Calculated properties

TiO2(B) [C2/m], (001) slab, film thickness 19.0 Å | LAK | ionization energy 7.31 eV [observed: TiO2 (P42/mnm): ionisation energy = 7.36 eV (single crystal, (001) face, photoelectron spectroscopy)]
Nb2SrBaO6 [P4/mmm], neutral O vacancy (site 2 of 3), 30-atom supercell | GGA-PBE | N(E) within ~0.4 eV of E_F 0.279 states/eV per atom
AlGa2N3 [Cm], Mg-on-Al substitution (site 2 of 2), dopant: Mg, 16.7% | GGA-PBEsol | lattice parameter a 11.64 angstrom | cell length b 3.174 angstrom | unit cell dimension c 7.523 angstrom | avg. dopant–NN distance (4 neighbors) 2.044 angstrom | volume change per atom 1.113 %
orthorhombic InAgS2, (010) slab, film thickness 12.3 Å | r2SCAN meta-GGA | surface energy 0.42 J m⁻²
hcp Ni [P63/mmc], (10-10) surface, 6.4 Å film | EAM (force field) | surface energy 1.75 J m⁻² [observed: Ni (Fm-3m): mean surface energy = 1.94 J/m² (at melting point, in vacuum, zero creep)]
Ga5P3As2 [R3m], (11-20) slab, film thickness 5.9 Å | DFT-LDA | ionization energy 5.33 eV
HfSiSe [P4/nmm], (100) slab, film thickness 5.3 Å | HSE06 hybrid DFT (remark: doubtful: the k-mesh, or the interpolation on it, may be too coarse) | work function 4.99 eV
PtNiGe [I-4m2], Zn substituting for Ni, 12.5% Zn | revPBE | N(E) within ~0.4 eV of E_F 0.388 states/eV per atom
SiNb2N3 [P-3m1], (10-10) surface, 5.0 Å film | GGA-PBE | work function 3.98 eV
SnGe4Se2Te3 [Cm] | GGA-PBEsol | calculated smallest valence-to-conduction band gap at the same k-point 0.236 eV
WGeSi [Cm] | r2SCAN meta-GGA | N(E) within ~0.2 eV of E_F 0.106 states/eV per atom
AlGa2InO6 [R3], Mg-on-Al substitution, 1/4 substitution | revPBE | calculated largest energy gap near the Fermi level 2.484 eV | calculated HOMO-LUMO energy gap ΔE_HL 0.000 eV
Bi2Sb2STeSe4 [Pm] | PBE+D3 (remark: doubtful: it includes the strain energy of another functional's geometry) | mixing enthalpy with respect to Pm Bi2Sb2STe5 and Pm Bi2Sb2SSe5 -5.717 meV/atom
Ni3In2Bi2 [C2/m], (001) surface, 10.2 Å film | GGA-PBE (remark: doubtful: it includes the strain energy of another functional's geometry) | surface energy 0.52 J m⁻²
cubic CdSe [F-43m] | GGA-PBEsol | calculated band-gap energy 0.48 eV [observed: band gap = 1.7 eV (sphalerite, 300 K, direct)]
Zr4CN [Cmmm] | PET-MAD-S 1.6 (machine-learned potential) | mean atomic volume 16.6 A^3/atom
fcc Ti, neutral Ti vacancy, relative to the pure elements, supercell of 27 atoms | GFN1-xTB (tight binding) | defect formation energy 0.68 eV [observed: Ti (P63/mmc): vacancy formation energy = 1.27 eV]
Zr2TiHfO8 [P-1] | LAK | hole effective mass (harmonic mean over directions) 2.159 m0
Bi2Sb2Se3Te3 [C2/m], sheet, 2 layers | PBE+D3(BJ) | cleavage energy E_cl 0.44 J m⁻²
Zr4CN3 [R-3m] | r2SCAN meta-GGA | N(E) within ~0.4 eV of E_F 0.291 states/eV per atom
NbTaAsP [Cm], neutral antisite As on the Nb sublattice (next to 2 As and 4 P), 36-atom supercell | GGA-PBEsol | mean radial shift ⟨Δr⟩ of the defect's first neighbours (negative if inward) 0.034 angstrom | maximum atomic displacement in the host lattice 0.149 angstrom
NbNO [I41md], (100) slab, film thickness 7.8 Å | GGA-PBEsol | CBM depth below vacuum 4.96 eV
Cd2SSe [P3m1], (11-20) surface, 6.4 Å film | PBEsol+D3(BJ) | ionization energy 5.98 eV
WC-type MoN [P-6m2], (11-20) surface, 5.7 Å film | GGA-PBEsol | N(E) within ~0.2 eV of E_F 0.518 states/eV per atom
wurtzite MgTe, (11-20) slab, film thickness 6.8 Å | GGA-PBEsol | ionization energy 5.80 eV
AlVC2 [P63mc], Si substituting for Al, 1 in 8 | DFT-LDA (remark: doubtful) | M_tot per cell 0.255 Bohr magnetons | largest local spin magnetic moment μ_spin 0.079 Bohr magnetons
NbHfO4 [Pmmn], (010) slab, film thickness 7.2 Å | optB86b-vdW (remark: doubtful: it includes the strain energy of another functional's geometry) | surface energy 1.09 J m⁻²
B31 NiSi, (100) slab, film thickness 12.8 Å | PBE+D2 | N(E) within ~0.2 eV of E_F 0.428 states/eV per atom
Ge3Sn3N8 [P-6] | PET-MAD-S 1.6 (machine-learned potential) | incompressibility 112 GPa
In3AlN4 [P-43m], neutral antisite Al on the In sublattice, 32-atom supercell | GGA-PBEsol | calculated largest energy gap near the Fermi level 0.547 eV | calculated HOMO-LUMO energy gap ΔE_HL 0.547 eV
K4NaCl5 [I4/m], (001) surface, 12.3 Å film | GGA-PBEsol | CBM depth below vacuum 1.28 eV
TaCrN2 [Cm], (010) slab, film thickness 6.2 Å | DFT-LDA (remark: not the ground state) | magnetization M 0.16 Bohr magnetons per atom